First-principles data

Formula & Space group & measured & Functional & Unit-cell parameter a [Å] & Lattice parameter b [Å] & Cell parameter along the c axis [Å] & ρ$_{calc}$ [g/cm^3] & Average nearest-neighbor distance [Å] \\
\hline
CsCNS & Pnma & a = 7.978, b = 6.332, c = 8.332 Å (diffraction, on the paper's own axes), density 2.98 g/cm³ (orthorhombic) & GGA-PBEsol & 7.943 & 6.244 & 8.263 & 3.096 & 1.785 \\